{"compound": "Y2Ni2O5", "space_group": "Pbam", "method": "r²SCAN", "total magnetic moment per atom [Bohr magnetons per atom]": 0.0}
{"compound": "CeLaTa2Te2", "space_group": "P4mm", "method": "r²SCAN", "calculated electronic band gap [eV]": 0.0}
{"compound": "AgAlSi2N4", "space_group": "I-4", "method": "PBE+D3(BJ)", "volume [Å3/atom]": 11}
{"compound": "Ba2CeTiO6", "space_group": "P4/mmm", "system": "lattice fixed to that of Ba2CeZrO6", "method": "GGA-PBEsol", "avg. NN distance r_NN [Å]": 2.260, "mean bond length between the Ti site and its 6 nearest neighbours [Å]": 2.057}
{"compound": "PtAg", "space_group": "P63/mmc", "method": "GGA-PBEsol", "lattice parameter along the a axis [Å]": 2.763, "unit cell dimension c [Å]": 9.458, "D_calc [g/cc]": 16.09, "avg. NN distance r_NN [Å]": 2.763, "smallest separation between any platinum atom and another atom [Å]": 2.763}
{"compound": "Sn2F3I", "space_group": "Cmcm", "system": "under uniaxial strain of +1% in the [100] direction, other dimensions fixed", "method": "HSE06@PBE", "calculated electronic band gap [eV]": 3.0}
{"compound": "α-PbO2-type TiO2", "system": "+1% isotropic strain within the (100) plane", "method": "GFN1-xTB (tight binding)", "volume [Å3/atom]": 9, "observed": "unstrained TiO2 (P42/mnm): volume 10.41 Å³/atom (diffraction)"}
{"compound": "TiNiCuAl", "space_group": "P4mm", "system": "under biaxial strain of +2.4% in the (001) plane, other dimensions fixed", "method": "WC", "total magnetic moment per atom [Bohr magnetons per atom]": 0.1}
{"compound": "anatase HfO2", "space_group": "I41/amd", "system": "+0.5% biaxial strain in the (001) plane", "method": "HSE06@PBE", "calculated smallest direct gap [eV]": 6.514, "observed": "unstrained HfO2 (monoclinic, P21/c): smallest direct gap 5.61 eV (powder, 300 K, diffuse reflectance)"}
{"compound": "PbCd2SeTe2", "space_group": "Cm", "method": "HSE06@PBE", "calculated smallest direct gap [eV]": 1.436}
{"compound": "Mg2HgSeTe2", "space_group": "I-4m2", "method": "TASK", "orientationally averaged effective hole mass (harmonic average) [m₀]": 0.421}
{"compound": "ordered Ge0.5Si0.5O2", "space_group": "Cmmm", "system": "-1% isotropic strain within the (100) plane", "method": "PET-MAD-S 1.6+D3(BJ) (machine-learned potential)", "energy relative to the unstrained structure [meV per atom]": 3.811, "mean biaxial stress (tension positive) [GPa]": -7.409}
{"compound": "MnBi", "space_group": "P63/mmc", "system": "+1.2% isotropic strain within the (0001) plane", "method": "DFT-LDA", "total magnetic moment per atom [Bohr magnetons per atom]": 1.6, "observed": "unstrained MnBi (P63/mmc): saturation moment per atom 1.98 μB (0 K)"}
{"compound": "GaIn2SbAs2", "space_group": "I-4m2", "method": "GGA-PBE", "bulk modulus K [GPa]": 46}
{"compound": "Na6CSe", "space_group": "P-6m2", "method": "DFT-LDA", "formation energy from the elements [eV/atom]": 0.2}
{"compound": "CsRbNiF6", "space_group": "F-43m", "method": "HSE", "calculated electronic band gap [eV]": 4.3}
{"compound": "ordered GeTe0.75Se0.25", "system": "2D form", "method": "DFT-LDA", "VBM depth below vacuum [eV]": 4.6}
{"compound": "CdNi2Br6", "system": "sheet, -2% uniaxial strain in its plane, at right angles to a shortest lattice vector", "method": "MACE-MPA-0 (machine-learned potential)", "energy relative to the unstrained structure [meV per atom]": 1.752, "2D uniaxial stress σ (positive in tension) [N/m]": -0.662}
{"compound": "LaCrTeO6", "space_group": "P-31c", "method": "r²SCAN", "total magnetic moment per atom [Bohr magnetons per atom]": 0.3}
{"compound": "LiCdH2", "space_group": "P4/mmm", "method": "GGA-PBEsol", "density of states within about 0.2 eV of the Fermi energy [states/eV per atom]": 0.174, "mean Fermi speed [10⁵ m/s]": 9.069}
{"compound": "stibnite-type Bi2S3", "system": "-2.4% isotropic strain within the (001) plane", "method": "PET-OMat-S+D3(BJ) (machine-learned potential)", "energy relative to the unstrained structure [meV per atom]": 7.931, "mean biaxial stress (tension positive) [GPa]": -2.172}
{"compound": "ZnSnO3", "space_group": "R32", "method": "DFT-LDA", "electron effective mass [m₀]": 0.19}
{"compound": "ordered ZnSe0.5S0.5", "space_group": "P-4m2", "system": "-1% isotropic strain within the (001) plane", "method": "GGA-PBE", "volume [Å3/atom]": 22}
{"compound": "CsScSeTe", "space_group": "Fmmm", "method": "GGA-PBE", "remark": "doubtful", "orientationally averaged effective hole mass (harmonic average) [m₀]": 1.817}
{"compound": "Hf2ZrS6", "space_group": "C2/m", "method": "revPBE", "calculated electronic band gap [eV]": 0.8}
{"compound": "Hf2Si4CGe5", "space_group": "P3m1", "method": "GGA-PBEsol", "remark": "doubtful: it includes the strain energy of another functional's geometry", "formation energy from the elements [eV/atom]": 0.3}
{"compound": "ordered Ba0.25Sr0.75CoF4", "space_group": "Cm", "method": "r²SCAN", "total magnetic moment per atom [Bohr magnetons per atom]": 0.5}
{"compound": "Pb3S2Se", "space_group": "I4/mmm", "system": "uniaxially strained by +1.5% along [001]", "method": "r²SCAN", "energy relative to the unstrained structure [meV per atom]": 2.343, "uniaxial stress σ (positive in tension) [GPa]": 1.757}
{"compound": "ordered In0.75Ga0.25N", "space_group": "Pm", "method": "MACE-MPA-0+D3(BJ) (machine-learned potential)", "volume [Å3/atom]": 15}
{"compound": "NbZrGe2O8", "space_group": "P-4m2", "system": "at 3 GPa", "method": "GGA-PBEsol", "lattice parameter along the a axis [Å]": 3.445, "unit cell dimension c [Å]": 10.44, "D_calc [g/cc]": 6.130, "avg. NN distance r_NN [Å]": 1.942, "minimum first-shell distance around O [Å]": 1.898, "largest O–ligand distance in the first coordination shell [Å]": 1.994}
{"compound": "CsSrClI2", "space_group": "P4/mmm", "method": "DFT-LDA", "calculated smallest direct gap [eV]": 3.845}
{"compound": "IrCuAl2", "space_group": "P4/mmm", "method": "GGA-PBEsol", "C13 [GPa]": 152.6, "C33 [GPa]": 219.5, "C44 [GPa]": 118.7, "Poisson's ratio from the Hill-averaged bulk and shear moduli": 0.302, "v_L (polycrystal) [km/s]": 5.455, "polycrystalline transverse sound velocity [km/s]": 2.906}